How well do first-principles methods describe C6H16Br6N4O4Re (P-1)?

Volume
- experiment: 13.01 Å³/atom (120 K, diffraction)
- calculated, r2SCAN+rVV10: 12.6 Å³/atom